| Compound | Symmetry | Theory | εs | experiment |
|---|---|---|---|---|
| cubic BaF2 | #225 | BLYP | 9.0 | static permittivity 7.36 (at 300 K, by the method of substitution, on single crystals) |
| LiGdF4 | #88 | PBE0 | 8.0 | - |
| YAG (Y3Al5O12) | Ia-3d | PBE0 | 11.1 | static permittivity 10.8 (garnet, ceramic) |
| ZB GaAs | - | r2SCAN+D4 | 13.3 | static permittivity 12.5 (zincblende, 300 K) |